Computed values

In experiments on BaTiO3 (Amm2), the volume is 12.85 Å³/atom (diffraction).
Q: What does PBE give for BaTiO3 in Amm2?
A: The volume is 13.5 Å^3/atom.

Task: estimate the PBEsol result for Ta6AsP5 in P-62m (+3% uniaxial strain along [0001]).
Answer: average lateral strain -1.112 %

Q: What does PBEsol give for C15 ZrV2 in Fd-3m (-3.6% biaxial strain in the (001) plane)?
A: The mean density of states in a window of roughly ±0.2 eV centred on E_F is 1.700 states/eV per atom, the strain energy is 12.36 meV/atom and the direction-averaged in-plane stress σ_ip (positive for tension) is -4.512 GPa.

Task: estimate the PBE result for In3PAsSb in Imm2.
Answer: bulk modulus 47 GPa

Task: estimate the PET-OMat-S (machine-learned potential) result for Pb2HgTe3 in Immm, #71.
Answer: lowest Γ-point phonon frequency excluding acoustic modes (imaginary reported as negative) -33.95 cm-1

Q: What does CHGNet 0.3.0 (machine-learned potential) give for TeMoO6 in P4/mmm, #123?
A: The volume is 14.2 Å^3/atom.

Task: estimate the MACE-MPA-0 (machine-learned potential) result for Cu3PTe4 in I-42m, #121.
Answer: volume 26.3 Å^3/atom

Q: What does PBEsol give for InGaAlN3 in Cmc2_1, #36 (+1.5% biaxial strain in the (010) plane)?
A: The theoretical direct band gap is 1.329 eV.

Task: estimate the revPBE result for CoCuIn3 in P3m1 (+2% biaxial strain in the (11-20) plane, other dimensions held).
Answer: mean density of states in a window of roughly ±0.2 eV centred on E_F 0.424 states/eV per atom

Task: estimate the PET-MAD-S 1.6 (machine-learned potential) result for ReMo3S8 in Imm2, #44 (remark: doubtful: it includes the strain energy of another functional's geometry).
Answer: E_f -0.85 eV per atom

Q: What does r2SCAN give for IrRhAl6 in P-6m2, #187 (on the lattice of IrRhCu6)?
A: The mean NN distance is 2.566 Å and the ⟨d⟩ from the Al site to its 12 NNs is 2.585 Å.

Task: estimate the rev-vdW-DF2 result for SiSeI2 in C2/m, #12.
Answer: average first-shell bond length around the I site 2.784 Å